First-principles data

We ran PBEsol on GeSb2Se4 (space group I-4m2) (at 6 GPa) and found that its unit-cell edge length a is 5.503 Å, its c lattice constant is 10.77 Å, its crystallographic density D_x is 6.436 g/cm³, its mean nearest-neighbour (NN) spacing is 2.702 Å, its d_min(Sb–first shell) is 2.751 Å and its longest Sb bond length in the first coordination shell is 2.843 Å.

We ran r2SCAN on Cs2Sn2Cl3Br3 (space group Pmm2) (+2.4% isotropic strain within the (001) plane) and found that its volume is 38.7 Å³/atom.

We ran PBE+D3(BJ) on Ga2NP (space group P-4m2) (remark: doubtful: it includes the strain energy of another functional's geometry) and found that its ΔE_f is -0.26 eV/atom.

When PbZnSSe (space group R3m) is calculated with PET-OMAD-S (machine-learned potential), the volume is 21.6 Å³/atom.

We ran PBEsol on Ba2FeTaO6 (space group P4/mmm) (-1.5% uniaxial strain parallel to [110]) (remark: not the ground state) and found that its net magnetization is 0.38 Bohr magnetons per atom.

We ran PBE on FeSbI (space group Pmn2_1) (remark: without LO-TO splitting) and found that its ω_max(Γ) is 243 cm-1.

We ran PET-OMAD-S (machine-learned potential) on InGaAlAs3 (space group Imm2) and found that its θ_D from elastic constants is 283.5 K.

We ran PET-OMat-S (machine-learned potential) on 2H delafossite CuAlO2 and found that its volume is 10.2 Å³/atom. In experiments on it, the volume is 9.99 Å³/atom (diffraction).

When CoAl (space group Pmm2) (input geometry: Pmm2, No. 25) is calculated with r2SCAN, the calculated electronic band gap is 0.00 eV. Experiment gives CoAl (Pm-3m) a band gap of 0 eV (metallic, no gap).

When K2SnF4 (space group I4/mmm) is calculated with MACE-MPA-0 (machine-learned potential) (remark: without LO-TO splitting), the ω_max(Γ) is 312 cm-1.

We ran PBE on GaBP2 (space group P-4m2) (remark: without LO-TO splitting) and found that its ω_max(Γ) is 664 cm-1.

When BaReO3 (space group P6_3mc) is calculated with vdW-DF-C09, the electronic density of states near the Fermi level (within about 0.2 eV) is 0.476 states/eV per atom.

When PbCl2 (space group P4_2/mnm) is calculated with WC, the calculated electronic band gap is 2.87 eV. When PbCl2 (orthorhombic, Pnma) is measured, the band gap is 4.86 eV (5 K, from n=1 and n=2 excitons, assumed hydrogenic, exciton series).

We ran PBEsol on TiMg (space group P4/mmm) and found that its crystallographic density D_x is 3.193 g/cm³, its mean nearest-neighbour (NN) spacing is 2.884 Å, its unit-cell edge length a is 2.884 Å, its c lattice constant is 4.513 Å and its shortest interatomic distance involving Ti is 2.884 Å.

We ran PBE+D3(BJ) on WReS4 (space group P2_1/m) (at 6 GPa) and found that its volume is 16.2 Å³/atom.

When In3P2As (space group I-4m2) is calculated with PBE, the lowest zone-center optical phonon frequency (negative if imaginary) is 53.07 cm-1.